Calculated properties

We ran r²SCAN+U+rVV10 on Fe2Cr2O9 [C2/c] and found that its formation enthalpy is -1.5 eV atom⁻¹.
We ran DFT (r2SCAN) on Sc4GeP2Se [No. 123] and found that its formation enthalpy is -1.5 eV atom⁻¹.
When GeO2 [P63/mmc] is calculated with HSE06+D3, the cell volume per atom is 11 A^3/atom. As measured, GeO2 (P42/mnm) has a volume of 9.23 Å³/atom (diffraction).
We ran hybrid DFT (HSE06) on CaU2O2Cl10 [No. 2] and found that its calculated E_gap is 3.2 eV.
When Bi2Se3 [No. 150] is calculated with vdW-DF3-opt2, the D_calc is 7.19 g/cm^3 and the energy relative to the most stable decomposition products is 17 meV/atom. Experiment gives Bi2Se3 (R-3m) a density of 7.67 g/cm³.
We ran DFT (r2SCAN) on the (112) face of VNiSi [No. 62] and found that its γ_surf is 2.3 J/m^2.
When LiSbO2 [C2/c] is calculated with derived from HSE06, and from the study of doping limits (r²SCAN+rVV10, against HSE06's band edges), the width of the Fermi-level window between the doping limits is 2.09 eV.
We ran DFT (r2SCAN) on Li3Ga7N8 [No. 26] and found that its bulk elastic modulus is 131 GPa.
We ran DFT (r2SCAN) on Co2HfSi [P63/mmc] and found that its D_calc is 10.04 g/cm^3, its energy relative to the most stable decomposition products is 137 meV/atom, its E_coh is 5.62 eV atom⁻¹ and its total DOS at the Fermi energy is 0.71 per eV per atom.
When BaCaSi [No. 186] is calculated with r²SCAN+rVV10, the formation enthalpy is -0.4 eV atom⁻¹.
When La2Y3TaWO12 [C2] is calculated with DFT (r2SCAN), the modulus of rigidity (G) is 69 GPa and the elastic modulus is 180 GPa.
We ran DFT (r2SCAN) on LaNi3Ge3 [No. 12] and found that its modulus of rigidity (G) is 39 GPa and its elastic modulus is 104 GPa.